compound	space group	case	measured	functional	remark	result
tetragonal Cd2HgS2Te	I-4m2, #119	phosphorus dopant on a tellurium site (P_Te), 1 in every 5 substituted	-	HSE06 hybrid DFT	-	calculated widest gap near the Fermi level 0.496 eV; largest spin moment on one atom 0.146 μB
rhombohedral ScAgTe2	R3m, #160	-	-	evGW@r2SCAN	-	calculated widest gap near the Fermi level 1.345 eV; calculated gap between filled and empty levels 1.345 eV
tetragonal CaCu2GeS4	I-42m, #121	-	-	r2SCANh	-	calculated widest gap near the Fermi level 2.316 eV; calculated gap between filled and empty levels 2.316 eV
orthorhombic TlO4Br	Pnma, #62	-	-	HSE06 hybrid DFT	-	calculated widest gap near the Fermi level 4.505 eV; calculated gap between filled and empty levels 4.505 eV
sphalerite (zinc(II) sulfide)	-	beryllium dopant on a zinc site (Be_Zn), 1 in every 16 substituted	undoped ZnS (sphalerite, F-43m): band gap = 3.54 eV (298 K)	DD-PBE0	-	calculated widest gap near the Fermi level 3.535 eV; calculated gap between filled and empty levels 3.535 eV
rhombohedral NiCr2TiO6	R3, #146	niobium dopant on a titanium site (Nb_Ti), 1 in every 4 substituted	-	HSE06 hybrid DFT	-	calculated widest gap near the Fermi level 3.032 eV; calculated gap between filled and empty levels 0.599 eV; net spin moment of the cell 17 μB; largest spin moment on one atom 2.930 μB
monoclinic Bi2Sb2SeTe5	C2/m, #12	-	-	EV93	-	calculated widest gap near the Fermi level 0.283 eV; calculated gap between filled and empty levels 0.283 eV
monoclinic Ga7P6As	Cm, #8	tellurium dopant on a phosphorus site (Te_P) (site 4 of 6), 1 in every 12 substituted	-	HSE06 hybrid DFT	-	calculated widest gap near the Fermi level 1.895 eV; calculated gap between filled and empty levels 0.000 eV
rhombohedral Ag3VSSe3	R3m, #160	-	-	r2SCAN+SOC	-	calculated widest gap near the Fermi level 0.728 eV; calculated gap between filled and empty levels 0.728 eV
fergusonite LaNbO4	C2/c	S substituting for O (site 2 of 2), 1 in 16	undoped LaNbO4 (monoclinic fergusonite, C2/c): band gap = 4.35 eV (powder, UV-vis diffuse reflectance)	PBE0	-	calculated widest gap near the Fermi level 4.756 eV; calculated gap between filled and empty levels 4.756 eV
tetragonal Cs2NaAuF6	I4/mmm, #139	-	-	DFT (PBEsol)	-	calculated widest gap near the Fermi level 2.884 eV; calculated gap between filled and empty levels 1.257 eV
ceria (cerium(IV) oxide)	-	-	band gap = 3.2 eV (approximate value)	DD-RSH-CAM	-	calculated widest gap near the Fermi level 5.281 eV; calculated gap between filled and empty levels 5.281 eV
trigonal Sc2H2ClBr3	P3m1, #156	neutral scandium vacancy defect (Vac_Sc) (site 1 of 2), supercell size: 32 atoms	-	DFT-LDA	doubtful	calculated widest gap near the Fermi level 1.124 eV
tetragonal Ga2SSe2	I4_1md, #109	neutral gallium self-interstitial (Ga_i), supercell size: 50 atoms	-	HSE06 hybrid DFT	-	calculated widest gap near the Fermi level 2.770 eV; calculated gap between filled and empty levels 0.000 eV
trigonal ordered InSe0.75S0.25	P-3m1, #164	neutral sulfur vacancy defect (Vac_S), supercell size: 48 atoms	-	r2SCAN+D3(BJ)	-	calculated widest gap near the Fermi level 0.696 eV; calculated gap between filled and empty levels 0.696 eV
Rb5NaO2Te	P4/mmm	neutral O vacancy, 36-atom cell	-	r2SCAN+D3(BJ)-ATM	-	calculated widest gap near the Fermi level 0.396 eV; calculated gap between filled and empty levels 0.396 eV
rhombohedral LiLa2FeO6	R-3, #148	scandium dopant on a lanthanum site (Sc_La), 1 in every 8 substituted	-	M05-2X	not the ground state	calculated widest gap near the Fermi level 4.174 eV; calculated gap between filled and empty levels 4.174 eV; net spin moment of the cell 12 μB; largest spin moment on one atom 3.307 μB
scandium orthoaluminate perovskite	Pnma, #62	tantalum dopant on an aluminum site (Ta_Al), doped with 12.5% tantalum	-	HLE17	-	calculated widest gap near the Fermi level 3.343 eV; calculated gap between filled and empty levels 0.785 eV
orthorhombic TlGaO2	Ima2, #46	neutral thallium vacancy defect (Vac_Tl), supercell size: 32 atoms	-	DFT (PBEsol)	-	calculated widest gap near the Fermi level 2.144 eV; calculated gap between filled and empty levels 0.000 eV
SrMgS2O8	R-3	neutral O interstitial, 48-atom cell	-	HSE06 hybrid DFT	-	calculated widest gap near the Fermi level 7.410 eV; calculated gap between filled and empty levels 7.410 eV
Ra2Sn	Fm-3m	-	-	HSE06 hybrid DFT	-	calculated widest gap near the Fermi level 0.285 eV; calculated gap between filled and empty levels 0.285 eV
Mg3CdSn2O8	C2/m	Nb substituting for Sn, 1 in 4	-	HSE06 hybrid DFT	-	calculated widest gap near the Fermi level 2.026 eV; calculated gap between filled and empty levels 0.980 eV; net spin moment of the cell 1 μB
MgAuF5	P-1	-	-	HSE06 hybrid DFT	doubtful	calculated widest gap near the Fermi level 4.380 eV
tetragonal ordered SrS0.2Se0.8	I4/mmm, #139	neutral strontium vacancy defect (Vac_Sr) (next to 4 S and 2 Se), supercell size: 30 atoms	-	HSE06 hybrid DFT	doubtful: the moment doesn't fit the electron count, so bands are partly filled on this k-mesh	calculated widest gap near the Fermi level 2.182 eV; calculated gap between filled and empty levels 0.000 eV; net spin moment of the cell 1.168 μB; largest spin moment on one atom 0.513 μB